Crystal, Symmetry, System, Functional, Work function [eV], expt.
CaMgNi4, F-43m, "(111) slab, terminated by a half layer of Ni over Mg", r²SCAN, 3.5, -
Sc3ZnO, Pm-3m, "(100) slab, terminated by Sc2O over ScZn", r²SCAN, 3.3, -
LaCu2O4, I4_1/a, "(211) slab, terminated by Cu over O", r²SCAN, 4.5, -
Er6MnBi2, P-62m, "(0001) surface, ending in Er3Bi2 over Er3Mn", r2SCAN+rVV10, 3.3, -
UMn2Ge2, I4/mmm, "(001) slab, terminated by Ge over Mn", r²SCAN, 5.1, -
Ta3SiN, Cmcm, "(001) slab, terminated by Ta over N", r²SCAN, 3.9, -
Sc4BiS2, Cmcm, "(001) slab, terminated by Sc over S, Sc and S", r²SCAN, 3.1, -
SrIr2Ge2, I4/mmm, "(101) slab, terminated by Ge over Ir", r²SCAN, 4.3, -
SrMg4Ga, Cmcm, "(100) slab, terminated by SrMg4Ga over SrMg4Ga", r²SCAN, 3.5, -
NbCoSi, Pnma, "(100) surface, ending in Co over Si", r²SCAN, 4.8, -
Y5S7, C2/m, "(001) slab, terminated by S over Y", r²SCAN, 3.5, -
HfNi2Pt, P4/mmm, "(111) surface, ending in HfNi2Pt over HfNi2Pt", r²SCAN, 4.8, -
NiPd3, P4/mmm, "(001) slab, terminated by Pd over Pd and Ni", r²SCAN, 5.1, -
Ti3InN, Pm-3m, "(110) surface, ending in TiInN over 2 Ti", r²SCAN, 3.6, -
YMgAu4, C2/m, "(001) slab, terminated by a half layer of Mg over Au", r²SCAN, 3.5, -
Sc5Zr4N10, C2/m, "(20-1) slab, terminated by Sc2Zr2N5 over N", r²SCAN, 2.8, -
A15 V3Si, Pm-3n, "(111) slab, terminated by Si over 3 V", r²SCAN, 4.0, "V3Si (A15 (beta-tungsten structure), Pm-3n): work function = 4.4 eV ((001) face, previous measurement quoted)"
ScFe6Ge6, P6/mmm, "(10-11) surface, ending in 2 Ge over 3 Fe", r²SCAN, 4.6, -
rocksalt YbS, -, "(111) slab, terminated by a half layer of S over Yb", r²SCAN, 4.5, -
PtSnSe, Pca2_1, "(021) slab, terminated by a half layer of Se over Sn, Pt, Se and Sn", r²SCAN, 4.5, -
ErCuSn, P6_3/mmc, "(20-21) slab, terminated by Sn over Cu", r²SCAN, 4.4, -
SrAu2Al3, C2/m, "(010) slab, terminated by SrAu2Al3 over SrAu2Al3", r²SCAN, 3.9, -
Cu2GaAlO4, P-3m1, "(10-11) surface, ending in half a plane of Ga over O", r²SCAN, 4.2, -
Mo3P, I-42m, "(101) surface, ending in Mo over Mo and Mo", r²SCAN, 4.1, -